First-principles data

Calculations on Ca1 Pd1 Sn4 (space group No. 63) with r2SCAN meta-GGA yield a cell volume per atom of 25.0 Å3/atom.

Calculations on Sc5GaTe4 (space group I4/m) (at 0.5 GPa) with r2SCAN meta-GGA yield a cell volume per atom of 24.7 Å3/atom.

Calculations on Cd1 Pb4 S4 Te1 (space group No. 87) (+0.5% [100] uniaxial strain) with HSE06 hybrid DFT yield a cell volume per atom of 27.2 Å3/atom.

With DFT (PBEsol), we obtain for As1 Au2 P1 S8 (space group No. 81) a cell volume per atom of 21.4 Å3/atom.

Calculations on TaPtS2Te2 (space group P2/m) with rev-vdW-DF2 yield a cell volume per atom of 23.1 Å3/atom.

With r2SCAN meta-GGA, we obtain for B1 quicklime a cell volume per atom of 13.9 Å3/atom. As measured, it has a volume of 13.92 Å³/atom (300 K, diffraction).

With vdW-DF2, we obtain for C6H6N2OS2 (space group P21) (at 0.5 GPa) a cell volume per atom of 11.5 Å3/atom. Measurements on C6H6N2OS2 (P21) at ambient pressure find a volume of 11.79 Å³/atom (203 K, diffraction).

With rVV10, we obtain for C$_{26}$H$_{16}$O$_2$ (space group No. 14) (remark: doubtful: the cell isn't fully relaxed) a cell volume per atom of 9.6 Å3/atom. As measured, C26H16O2 (P21/c) has a volume of 10.26 Å³/atom (296 K, diffraction).

With Stillinger-Weber (force field), we obtain for CdHg4Se5 (space group I-4) a cell volume per atom of 28.1 Å3/atom.

With r2SCAN meta-GGA, we obtain for CoPt3 (space group Pm-3m) (spins parallel) a cell volume per atom of 14.5 Å3/atom. In the lab, CoPt3 (Pm-3m) shows a volume of 14.06 Å³/atom (diffraction).

With r2SCAN meta-GGA, we obtain for Ag2 Co1 S4 Sn1 (space group No. 82) (biaxially strained by -1% in the (001) plane) a cell volume per atom of 22.4 Å3/atom.

With SevenNet-l3i5 (machine-learned potential), we obtain for Ag1 Cr1 I6 Rb2 (space group No. 164) a cell volume per atom of 42.6 Å3/atom.

With HSE06 hybrid DFT, we obtain for Al4 Gd1 In2 Y1 (space group No. 123) a cell volume per atom of 21.1 Å3/atom.

With DFT (PBEsol), we obtain for BaY2S2 (space group I4/mmm) a cell volume per atom of 27.8 Å3/atom.

With r2SCAN meta-GGA, we obtain for Cd2 Pb1 Se1 Te2 (space group No. 156) (2 GPa) a cell volume per atom of 34.7 Å3/atom.

Calculations on Co6 Ge6 Zr1 (space group No. 191) with PET-OMat-S (machine-learned potential) yield a cell volume per atom of 13.3 Å3/atom. In the lab, Co6 Ge6 Zr1 (P6/mmm) shows a volume of 13.32 Å³/atom (diffraction).

With r2SCAN meta-GGA, we obtain for Ag1 Ni1 Pd2 Sn2 (space group No. 156) a cell volume per atom of 16.6 Å3/atom.

With HSE06 hybrid DFT, we obtain for Au1 Pd9 Sn2 (space group No. 123) a cell volume per atom of 15.9 Å3/atom.

With PET-OMat-S (machine-learned potential), we obtain for vanadium disilicide (space group No. 62) a cell volume per atom of 13.6 Å3/atom. Experiment gives VSi2 (P6422) a volume of 12.82 Å³/atom (diffraction).

With MACE-MPA-0 (machine-learned potential), we obtain for Ir3 Mg4 Pt4 Rh1 Zn4 (space group No. 215) a cell volume per atom of 14.7 Å3/atom.

With rev-vdW-DF2, we obtain for sulfur (space group No. 154) (biaxially strained by +4.5% in the (11$\bar{2}$0) plane) (remark: doubtful: it relaxed to a cell whose proportions differ from the given one's by over 8%) a cell volume per atom of 25.2 Å3/atom. Experimentally, unstrained S (Fddd) has a volume of 25.76 Å³/atom (298 K, diffraction).

Calculations on Mg2Y2Rh4SnSi3 (space group P1) with MACE-MPA-0 (machine-learned potential) yield a cell volume per atom of 17.8 Å3/atom.

Calculations on Cu3 Ti2 (space group No. 139) (biaxially strained by +1% in the (001) plane) with DFT (PBEsol) yield a cell volume per atom of 13.5 Å3/atom. As measured, unstrained Cu3 Ti2 (I4/mmm) has a volume of 13.77 Å³/atom (diffraction).

Calculations on YInOS2 (space group P4/nmm) with optB88-vdW yield a cell volume per atom of 19.7 Å3/atom.

Calculations on S1 Se2 Te3 Zn6 (space group No. 25) with DFT (PBEsol) yield a cell volume per atom of 24.5 Å3/atom.

With DFT (PBEsol), we obtain for BaPtO3 (space group P63/mmc) a cell volume per atom of 15.1 Å3/atom.

Calculations on Al1 Cr1 Hf1 Ru1 (space group No. 216) (biaxially strained by +0.8% in the (111) plane) with SevenNet-0 (machine-learned potential) yield a cell volume per atom of 15.2 Å3/atom.

Calculations on Ca2V2Ni11Pd (space group I4/mmm) with r2SCAN meta-GGA yield a cell volume per atom of 12.6 Å3/atom.

With SevenNet-l3i5 (machine-learned potential), we obtain for Ga4 Sc1 Ta2 (space group No. 139) a cell volume per atom of 17.8 Å3/atom.

Calculations on As3 Ga4 Sb1 (space group No. 8) (+1.5% [001] uniaxial strain) with DFT (PBEsol) yield a cell volume per atom of 24.3 Å3/atom.

With DFT (PBEsol), we obtain for Li7NbO6 (space group R3) (-1% biaxial strain in the (11-20) plane) a cell volume per atom of 9.0 Å3/atom.

With HSE06 hybrid DFT, we obtain for Cd1 Mg2 Te4 Zn1 (space group No. 6) a cell volume per atom of 32.8 Å3/atom.